DFT results

With PBE+D3(BJ), we obtain for a freestanding sheet of CrBr2 (chromium(II) bromide) (space group No. 12) (4 layers) (remark: not the ground state) a max. atomic spin moment m_s of 3.478 μB.
Calculations on the (001) surface of Ag2CO3 (space group P21/m) (14.8 Å film) with r2SCAN yield a mean nearest-neighbour (NN) spacing of 1.578 Å, a slab thickness d between the centres of the outermost atoms of 13.78 Å and a minimum interatomic distance of 1.277 Å.
With PBEsol, we obtain for GaAs (gallium arsenide) (space group No. 156) a unit cell dimension a of 4.011 Å and a length of lattice vector c of 6.602 Å.
With PBEsol, we obtain for the (11-20) ferroelectric lithium tantalate surface (space group No. 161) (10.3 Å film) a conduction band minimum below the vacuum level of 3.3 eV.
With LDA, we obtain for the (001) B1 niobium carbide surface (11.1 Å film) a mean density of states in a window of roughly ±0.2 eV centred on E_F of 0.362 states/eV per atom.
With HSEsol, we obtain for the (010) SnSi2Ge3 surface (space group No. 44) (12.1 Å film, hydrogen-capped) a calculated smallest valence-to-conduction band gap at the same k-point of 1.145 eV.
Calculations on the point defect N_i[0] in YIr2Si2 (space group No. 139) (25-atom cell, from the pure elements) with r²SCAN+rVV10 yield a defect formation enthalpy ΔH_f of -0.5 eV.
With PBEsol, we obtain for the (11-20) surface of YAl3N4 (space group P3m1) (6.5 Å film) an ionization energy of 4.6 eV.
Calculations on the (110) WMoSi4 surface (space group No. 67) (3.9 Å film) with PBEsol yield a surface energy of 2.8 J/m^2.
In experiments on NiMnSb (F-43m), the ordered moment is 3.79 μB (for Mn, 15 K, polarized neutron scattering). Calculations on half-Heusler NiMnSb (space group F-43m) with PBEsol yield a mean density of states in a window of roughly ±0.4 eV centred on E_F of 0.304 states/eV per atom, an electron spin polarization in an energy window around E_F of 65.78 % and a max. atomic spin moment m_s of 3.618 μB.
With vdW-DF-cx, we obtain for the (001) CrGeTe2 surface (space group No. 58) (8.2 Å film) a magnetic moment per atom of 1.0 Bohr magnetons per atom.
With HSE06, we obtain for B2AlP2As (space group P3m1) a calculated smallest valence-to-conduction band gap at the same k-point of 2.346 eV.
With LDA, we obtain for the (11-20) surface of WP (space group P-6m2) (11.2 Å film) (remark: doubtful: it includes the strain energy of another functional's geometry) a surface energy of 2.8 J/m^2.
With PBEsol, we obtain for the (010) Ta2AsP surface (space group No. 44) (6.8 Å film) (remark: doubtful: it includes the strain energy of another functional's geometry) a surface energy of 2.7 J/m^2.
Measurements on WS2 (P63/mmc) find a formation enthalpy of -259.4 kJ/mol (C7, 298.15 K). With MACE-MPA-0+D3(BJ) (machine-learned potential), we obtain for WS2 (tungsten disulfide) (space group No. 194) a formation enthalpy of -1.0 eV per atom.
Calculations on Mo4SSe4Te3 (space group P3m1) with r²SCAN+rVV10 yield a calculated widest gap in the density of states around E_F of 0.296 eV and a calculated HOMO-LUMO gap of 0.296 eV.